| compound | space group | system | experiment | theory | theoretical energy gap [eV] |
|---|---|---|---|---|---|
| YScGaN3 | Cm | (001) biaxial strain, ε = +3% | - | vdW-DF-cx | 0.65 |
| WMoO6 | Pmc21 | - | - | vdW-DF-C09 | 1.25 |
| alpha-GeTe | R3m | +1% biaxial strain in the (0001) plane | unstrained GeTe (distorted rock salt, R3m): band gap 0.6 eV | HSE03 | 0.63 |
| SrHfRu4Si4 | C2/m | (010) biaxial strain, ε = -1.6% | - | GGA-PBEsol | 0.00 |